Computed values

[DFT (PBEsol)] STO (#38): electron band mass = 0.56 m_0 [lab value: SrTiO3 (Pm-3m): electron mass 1.5 mₑ (a cyclotron mass, at a low temperature, by quantum oscillations, on electron-doped single crystals)]
[DFT (PBEsol)] lutetium niobate (#115): theoretical minimum direct band gap = 1.894 eV
[MACE-MPA-0 (machine-learned potential)] CoInSn2 (#187): Hill-averaged shear modulus G_H = 20.96 GPa, Hill-averaged Young's modulus = 56.36 GPa, c11 = 93.46 GPa, c12 = 53.01 GPa, c13 = 46.40 GPa, c33 = 72.57 GPa
[rigid-ion Morse (force field)] Sc2O3 (R-3c), -2% uniaxial strain along [1-100]: lowest ω_opt(Γ) (< 0 if imaginary) = 260.4 1/cm
[DFT (PBE)] B2 FeCo (Pm-3m): magnetic moment = 2.30 μB/atom [lab value: saturation moment per atom 2.5 μB (0 K)]
[DFT (PBEsol)] InGa2As3 (Cm): average volume per atom = 24.5 A^3/atom
[DFT (PBEsol)] ordered PbHf0.5Ti0.5O3 (#99), -0.8% biaxial strain in the (110) plane: lattice parameter a = 5.624 angstrom, unit-cell parameter c = 4.154 angstrom, density = 9.312 g cm⁻³, mean distance to the closest neighbouring atom = 2.042 angstrom, d_min(Pb–first shell) = 2.535 angstrom, maximum first-shell Pb–neighbour separation r_max = 2.850 angstrom
[DFT (PBE)] Dy4Ni3Ge7P (Pmm2): ΔE_f = -0.71 eV atom⁻¹